First-principles data

formula & symmetry & method & volume per atom [Å³ per atom] & experiment \\
\hline
YFe2B2 & I4/mmm & r2SCAN & 12 & - \\
GaAl4P5 & R3m & r²SCAN+rVV10 & 20 & - \\
Li18ZnNi3Mn4(CO3)8F18 & P-1 & r2SCAN & 9 & - \\
TlCuCd2Sb2Se2S4 & I-4 & r2SCAN & 26 & - \\
α-SrCN2 & - & r2SCAN & 17 & SrCN2 (R-3m): volume = 17.12 Å³/atom (293 K, diffraction) \\
K2LiAsO4 & Pbca & r2SCAN & 17 & - \\
YVO4 & I41/amd & r2SCAN & 13 & volume = 13.28 Å³/atom (diffraction) \\
LaTcO5 & Cc & r2SCAN & 15 & - \\
Tl2CaTe2 & R-3m & rev-vdW-DF2 & 35 & - \\
wurtzite BeSe & - & r2SCAN & 17 & - \\
Ba4SrSn5O15 & P4/mmm & r2SCAN & 14 & - \\
Sc2Tc3Si & R-3m & r2SCAN & 16 & - \\
InAs7Se12 & Pc & r²SCAN+rVV10 & 25 & - \\
NbWO4F2 & P4/mmm & optB86b-vdW & 15 & - \\
Ca2ReC2 & Pnma & PBEsol & 17 & - \\
LiMg2Ga4 & I4/mmm & r2SCAN & 18 & - \\